DFT results

Within r²SCAN+D4, HfCu (P4/nmm) is found to have a bulk modulus of 138 GPa.
TlBaLaSc2Se2S4 (Cmmm) was studied in DFT-r2SCAN, where its bulk modulus equals 50 GPa.
K₈TaMo₇O₂₄ (potassium tantalum molybdenum oxide) (P4/mmm) was studied in DFT-r2SCAN, where its bulk modulus equals 208 GPa.
Within r²SCAN+rVV10, AsSbTa₂ (P6̄m2) is found to have a bulk modulus of 166 GPa.
Within DFT-r2SCAN, KLi2Ba4Fe2H15 (P-3m1) is found to have a bulk modulus of 38 GPa.
Ti4N4IBr3 (P4mm) was studied in DFT-r2SCAN, where its bulk modulus equals 28 GPa.
Within r²SCAN+rVV10, Cd2SiTe4 (Pc) is found to have a bulk modulus of 31 GPa.
Within DFT-r2SCAN, Fe2Rh3Sn (Cmmm) is found to have a bulk modulus of 201 GPa.
Within DFT-r2SCAN, Mo₄Zn₅Ga₅ intermetallic (Cmmm) is found to have a bulk modulus of 134 GPa.
Na₄Ag₃Al₁₀Si₄ (sodium silver aluminum silicide) (P4/nmm) was studied in DFT-r2SCAN, where its bulk modulus equals 55 GPa.
Within DFT-r2SCAN, GeS₄Zn₂ (I4̄2m) is found to have a bulk modulus of 48 GPa.
NaPt₃P (sodium platinum phosphide) (P4/nmm) was studied in DFT-PBEsol, where its bulk modulus equals 156 GPa.
Within r²SCAN+rVV10, BaO₇P₂Pd (C2/m) is found to have a bulk modulus of 59 GPa.
Within r²SCAN+U, calcium pyrovanadate (P2₁/c) is found to have a bulk modulus of 70 GPa.
Within DFT-r2SCAN, Ni₃ZnN (nickel zinc nitride) (Cmcm) is found to have a bulk modulus of 195 GPa.
BeS₉Si₄ (P4₂/mnm) was studied in DFT-r2SCAN, where its bulk modulus equals 23 GPa.
Ni3Ge (P63/mmc) was studied in DFT-r2SCAN, where its bulk modulus equals 215 GPa.
Within DFT-r2SCAN, C₃OSc₃Zr (R3̄m) is found to have a bulk modulus of 135 GPa.
Within r²SCAN+rVV10, Ag₂GeTe₃ (Cmc2₁) is found to have a bulk modulus of 46 GPa.
Within r²SCAN+rVV10, SbSc₄Te₃ (Pm3̄m) is found to have a bulk modulus of 71 GPa.
Within DFT-PBEsol, BBe₁₂C₅ (P3̄m1) is found to have a bulk modulus of 195 GPa.
Within r²SCAN+rVV10, Tl₂TaNb₂S₆ (thallium tantalum niobium sulfide) (R32) is found to have a bulk modulus of 67 GPa.
V2Mo3H (I-4m2) was studied in DFT-PBEsol, where its bulk modulus equals 247 GPa.
LiSiS (P-3m1) was studied in DFT-r2SCAN, where its bulk modulus equals 52 GPa.
Within DFT-r2SCAN, Nb2ReO3 (P4/mmm) is found to have a bulk modulus of 280 GPa.
alpha-strontium germanate was studied in DFT-r2SCAN, where its bulk modulus equals 71 GPa. As measured, SrGeO3 (Pm-3m) has a bulk modulus of 203 GPa (powder, synchrotron X-ray diffraction at 22-55 GPa).
TiMoN₂ (titanium molybdenum nitride) (Pmmn) was studied in DFT-PBEsol, where its bulk modulus equals 338 GPa.
MgMnO₃ (magnesium manganese oxide) (R3̄) was studied in r²SCAN+U, where its bulk modulus equals 182 GPa.
Sr₂RuC₁₈H₁₈Br₆ (P1̄) was studied in r²SCAN+rVV10, where its bulk modulus equals 41 GPa.
W₂OsN (tungsten osmium nitride) (P4/nmm) was studied in DFT-r2SCAN, where its bulk modulus equals 357 GPa.
Within DFT-r2SCAN, B₆La₄O₁₅ (C2/c) is found to have a bulk modulus of 158 GPa.
Ba₂CuLa₄O₁₀Pt (Cmmm) was studied in r²SCAN+U, where its bulk modulus equals 124 GPa.